DFT results

- HfTi3O8 (Immm): GFN1-xTB (tight binding) computed E_g^dir 1.468 eV
- ordered Ga0.8Al0.2As (Cm), +2% axial strain in the [010] direction: PBE0@PBE computed E_g^dir 1.482 eV [measured: Ga0.8Al0.2As (alloy, F-43m): band gap = 1.7 eV (film, host layers of quantum well solar cell)]
- Na2K2OI2 (I4/mmm), +3.6% shear, axes [100] and [001]: r2SCAN+rVV10 computed E_g^dir 1.938 eV
- Tl6TeO6 (R-3): HSE06@PBE computed E_g^dir 2.437 eV
- Cd2HgSe3 (cadmium mercury selenide) (P3m1): PBEsol+D3(BJ) (remark: doubtful: the gap is so narrow that the bands may be crossed or inverted) computed E_g^dir 0.129 eV
- MgGeN2 (I-42d): HSE06@PBE computed E_g^dir 3.907 eV [measured: MgGeN2 (Pna21): band gap = 4.28 eV (film, optical transmittance)]
- ScInGa2O6 (scandium indium gallium oxide) (R3), +1.5% biaxial strain parallel to (0001), zero out-of-plane strain: PBE0 computed E_g^dir 5.015 eV
- Pb2HfO4 (I4/mmm), at 4 GPa: DFT (LDA) computed E_g^dir 1.790 eV
- hexagonal InN: HSEsol computed E_g^dir 0.524 eV [measured: band gap = 0.7 eV (photoluminescence)]
- Bi2O2Se (I4/mmm): PBE0@PBE computed E_g^dir 2.871 eV
- AlB3N4 (P-6m2): GW (G0W0@PBE) computed E_g^dir 4.245 eV
- ZrHfBr4Cl4 (P2): GLLB-SC computed E_g^dir 4.884 eV